DFT results

Cu2O (dicopper oxide) (Pn-3m), +4.5% axial strain in the [110] direction; PBE+D4; volume per atom 12.9 Å³/atom [experimental value: unstrained Cu2O (Pn-3m): volume 12.97 Å³/atom (diffraction)]
In2GaScTe6 (P-6m2); MACE-MPA-0 (machine-learned potential) (remark: without LO-TO splitting); top zone-centre optical mode 275 cm^-1
Fe2PtPd (Pmmm); PBE; volume per atom 13.9 Å³/atom
CdPTe3 (C2/m); PET-OMAD-S+D3(BJ) (machine-learned potential) (remark: without LO-TO splitting); top zone-centre optical mode 398 cm^-1
LuNi5 (P6/mmm), +2% uniaxial strain along [1-100]; MACE-MPA-0 (machine-learned potential); elastic strain energy 3.131 meV atom⁻¹; uniaxial normal stress (compression negative) 3.719 GPa
MgZnSnGeO6 (R3); PBEsol; unit-cell parameter a 5.153 Å; c 13.89 Å; crystallographic density D_x 5.878 g cm⁻³; average nearest-neighbor distance 1.954 Å; shortest Mg–neighbor distance in the first coordination shell 2.064 Å; maximum first-shell Mg–neighbour separation r_max 2.148 Å
PbSiAs2 (R3m), 6 GPa; PET-MAD-S 1.6+D3(BJ) (machine-learned potential); volume per atom 22.7 Å³/atom
Al3PAs2 (Imm2); PBE; formation energy -0.53 eV/atom
InGaAlP3 (Imm2), biaxial ε_∥ = +1%, (001) plane; PBEsol; orientationally averaged effective hole mass (harmonic average) 0.230 m₀; elastic strain energy 1.477 meV atom⁻¹; direction-averaged in-plane stress σ_ip (positive for tension) 1.119 GPa
Mo2Se3Te (P3m1), uniaxial [0001] strain of +1.5%, laterally clamped; HSE06@PBE; theoretical band-gap energy 1.09 eV [experimental value: Mo2Se3Te (alloy, P63/mmc): optical gap 1.42 eV (1 layer, photoluminescence peak)]
Ti3W3C5 (Cm), (001) biaxial strain, ε_∥ = +2.4%, ε_⊥ = 0; PET-OMat-S (machine-learned potential); elastic strain energy 20.18 meV atom⁻¹; direction-averaged in-plane stress σ_ip (positive for tension) 11.63 GPa
Sc3YAl2N6 (Cm); PET-OMAD-S (machine-learned potential); formation energy -1.61 eV/atom
Hf3ZrO8 (P-4m2), biaxial ε_∥ = +0.75%, (100) plane; PBE0@PBE; theoretical E_g (direct) 7.111 eV
HfZr3N4 (Pm-3m); MACE-MPA-0 (machine-learned potential) (remark: without LO-TO splitting); top zone-centre optical mode 452 cm^-1
HfSe2 (hafnium(IV) selenide) (P21/c); r2SCAN (remark: doubtful); static relative permittivity 22.1 [experimental value: HfSe2 (CdI2 type, P-3m1): static permittivity 38.2 (in the basal plane, 298 K, infrared reflectance)]
Sc2InGaO6 (R3); PBE (remark: doubtful); orientationally averaged effective hole mass (harmonic average) 1.500 m₀
ZrAsBr, two-dimensional crystal; PBEsol; theoretical band-gap energy 1.63 eV
YSc2Al2N5 (R-3m); PBEsol; formation energy -1.63 eV/atom
AlIn2GaAs4 (P-42m), uniaxial [001] strain of +1.6%, laterally clamped; r2SCAN (remark: without LO-TO splitting); top zone-centre optical mode 331 cm^-1
CoAl2 (P-3m1), ferromagnetic configuration; PBE; formation energy -0.21 eV/atom
Pb2SSe (P4/nmm), +0.75% shear strain between [100] and [001]; rVV10; theoretical E_g (direct) 0.316 eV [experimental value: unstrained PbS0.5Se0.5 (alloy, Fm-3m): band gap 0.33 eV (300 K)]
Mo3S5Te, two-dimensional crystal, biaxial in-plane strain ε = +2%; PBE (remark: doubtful); conduction band minimum below the vacuum level 4.03 eV
Ag2CdSiSe4 (Aem2); PBE (remark: doubtful); orientationally averaged effective hole mass (harmonic average) 0.270 m₀
Pt2Se3Te (P3m1), (0001) biaxial strain, ε_∥ = -2.4%, ε_⊥ = 0; vdW-DF-C09; DOS near E_F (about ±0.2 eV) 0.550 states/eV per atom; elastic strain energy 13.40 meV atom⁻¹; direction-averaged in-plane stress σ_ip (positive for tension) -4.250 GPa
infinite-layer CaCoO2 (P4/mmm), +1.6% axial strain in the [100] direction; SevenNet-l3i5 (machine-learned potential); volume per atom 12.3 Å³/atom
cubic CaTiO3 (Pm-3m); PBEsol (remark: doubtful); orientationally averaged effective hole mass (harmonic average) 1.122 m₀
LaFeS3 (R3m); LDA; magnetic moment 0.00 μB/atom
TiCoAgAl (P4mm), biaxial ε_∥ = -1.2%, (001) plane; PBE; volume per atom 14.5 Å³/atom
FeCoAs2 (Pmn21); PBEsol; unit-cell parameter a 3.399 Å; lattice parameter b 5.196 Å; c 5.804 Å; crystallographic density D_x 8.573 g cm⁻³; average nearest-neighbor distance 2.287 Å; shortest Fe–neighbor distance in the first coordination shell 2.291 Å
Co4VZrSi4 (C2/m); PBEsol; magnetic moment 0.05 μB/atom
Gd2Au2GaP (P-6m2); PBEsol; volume per atom 20.5 Å³/atom
KBiZr2O6 (I-42m); PBEsol; CBM effective mass 0.47 m₀